C₄H₉N₇ (space group No. 11), pressure: 4 GPa by r2SCAN+D3(BJ) → electron effective mass m* 2.87 mₑ
Kr (space group No. 194) by r2SCAN+D3(BJ)-ATM+SOC → calculated band gap 7.82 eV; vs lab value: Kr (solid, Fm-3m): band gap = 11.7 eV (from Wannier series limit, n=2 and 3 lines, optical exciton series)
PdFeLaSb₂ (space group No. 129) by DFT-r2SCAN → mass density 8.535 g/cm^3, mean nearest-neighbour (NN) spacing 2.712 Å, lattice constant a 4.579 Å, c 10.11 Å, average distance from the Fe site to its 5 nearest neighbors 2.532 Å
ZrCuP₂ (space group No. 129) by DFT-PBEsol → D(E) averaged from about 0.2 eV below to about 0.2 eV above E_F 0.330 states/eV per atom, G_H 71.31 GPa, Young's modulus (Voigt–Reuss–Hill average) 184.6 GPa, elastic stiffness coefficient c11 249.3 GPa, elastic stiffness coefficient c12 103.5 GPa, elastic stiffness coefficient c13 103.5 GPa
CoAgCuCa₂O₂S₂ (space group No. 119) by PET-OMat-S (machine-learned potential) → softest optical mode frequency at q = 0 (negative if unstable) -65.99 cm^-1
PtIrRuMo₃ (space group No. 38), [001] axis strained uniaxially by -1.2% by PET-OMat-S (machine-learned potential) → energy relative to the unstrained structure 1.671 meV/atom, σ_uniaxial (tensile > 0) -3.017 GPa
VMo2NbS8 (space group P2/m) by r2SCAN+rVV10 (remark: doubtful: it includes the strain energy of another functional's geometry) → E_form -0.86 eV per atom
MnRhCu6 (space group Fmmm) by DFT-PBEsol → magnetic moment per atom 0.53 μB/atom
Cr6InP (space group Pm-3) by DFT-HSE06 → Poisson's ratio (Hill) 0.280, speed of sound (longitudinal, polycrystalline) 6.356 km s⁻¹, shear sound speed (polycrystalline) 3.513 km s⁻¹, θ_D from elastic constants 505.8 K
Ga2Al3P5 (space group Cm), +0.75% uniaxial strain along [100] by N12 → E_onset (α = 10 μm⁻¹) 3.113 eV, optical reflectivity at a wavelength of 589 nm 29.06 %, n(589 nm) 3.339, optical extinction coefficient at a wavelength of 589 nm 0.001, n(193 nm) 1.292, optical extinction coefficient at a wavelength of 193 nm 2.800
Bi₂Sr₂O₂Se₃ (space group No. 12) by DFT-PBEsol → atomic volume 24.0 Å^3/atom; vs lab value: Bi2Sr2O2Se3 (P21/c): volume = 24.33 Å³/atom (295 K, diffraction)
CoMoTiMn (space group No. 99) by TASK (remark: doubtful) → D(E) averaged from about 0.2 eV below to about 0.2 eV above E_F 0.555 states/eV per atom, mean Fermi speed 4.033 10⁵ m/s, spin polarization near the Fermi level -25.03 %, largest local spin magnetic moment μ_spin 3.191 μ_B
GaCoF6 (space group R-3) by DFT-PBEsol → elastic stiffness coefficient c13 30.47 GPa, elastic stiffness coefficient c33 118.2 GPa, elastic stiffness coefficient c44 57.01 GPa, largest local spin magnetic moment μ_spin 3.090 μ_B, Poisson's ratio (Hill) 0.088, speed of sound (longitudinal, polycrystalline) 4.537 km s⁻¹
GaCo₂Sc (space group No. 63) by DFT-r2SCAN → magnetic moment per atom 0.46 μB/atom; vs lab value: GaCo2Sc (Fm-3m): saturation moment per atom = 0.125 μB (at 4.2 or 5 K)
zinc-blende Si₀.₅Sn₀.₅, biaxially strained by +1.5% in the (111) plane by GFN1-xTB (tight binding) (remark: without LO-TO splitting) → highest-frequency Γ mode without LO–TO splitting 353 cm^-1
CsK5As2 (space group P3m1) by DFT-HSE06 → calculated band gap 0.59 eV
Al₄PtNiIr₄Mn₂Nb₄ (space group No. 121) by DFT-r2SCAN → E_form -0.57 eV per atom
PbAu₂Sb (space group No. 123) by SevenNet-l3i5 (machine-learned potential) → K_0 65 GPa
Cu₂Cr (space group No. 139) by DFT-HSE06 (remark: not the ground state; doubtful) → E_form 0.71 eV per atom
Mo₃Nb₂Ta (space group No. 139), I4/mmm ordering, 56% unlike pairs by DFT-PBEsol → D(E) averaged from about 0.4 eV below to about 0.4 eV above E_F 0.689 states/eV per atom, energy difference ΔE with respect to the P4/mmm ordered configuration 0.609 meV/atom
MnNaO₂ (space group No. 2), keeping the AgMnO₂ lattice by PBE0 → calculated band gap 2.09 eV
Hf₄O (space group No. 221) by WC → D(E) averaged from about 0.2 eV below to about 0.2 eV above E_F 0.725 states/eV per atom
TiTaHfCo₆Si₆ (space group No. 42), pressure: 10 GPa by DFT-PBEsol → D(E) averaged from about 0.4 eV below to about 0.4 eV above E_F 0.516 states/eV per atom
CsYCl2Br2 (space group R3m) by PET-OMat-S (machine-learned potential) (remark: without LO-TO splitting) → highest-frequency Γ mode without LO–TO splitting 239 cm^-1
Sb4SSe5 (space group C2/m), -3.6% biaxial strain in the (001) plane by DFT-r2SCAN → atomic volume 27.9 Å^3/atom
ZnMn₈Ta₃ (space group No. 156) by DFT-PBEsol → E_form -0.22 eV per atom
Mn₄WHf (space group No. 216), keeping the TiWMn₄ lattice by DFT-r2SCAN → mean nearest-neighbour (NN) spacing 2.477 Å, average distance from the Hf site to its 16 nearest neighbors 2.786 Å
Ga₆Sr₄O₁₂S (space group No. 217) by mTASK → E_onset (α = 10 μm⁻¹) 6.531 eV, optical reflectivity at a wavelength of 589 nm 4.822 %, n(589 nm) 1.563, optical extinction coefficient at a wavelength of 589 nm 0.000, n(193 nm) 1.854, optical extinction coefficient at a wavelength of 193 nm 0.138
MoCoSi (space group P4/nmm) by PET-OMat-S (machine-learned potential) → atomic volume 12.8 Å^3/atom
InNiSb (space group F-43m) by SevenNet-0 (machine-learned potential) → G_H 17.04 GPa, Young's modulus (Voigt–Reuss–Hill average) 47.98 GPa, elastic stiffness coefficient c11 121.1 GPa, elastic stiffness coefficient c12 69.39 GPa, elastic stiffness coefficient c44 12.82 GPa, Poisson's ratio (Hill) 0.408
HfFe2Pd9 (space group P4/mmm), +2% biaxial strain in the (110) plane, other dimensions held by DFT-HSE06 → calculated band gap 0.00 eV
Zn₂BePbTe₄ (space group No. 156) by r2SCANh → calculated minimum direct band gap 1.905 eV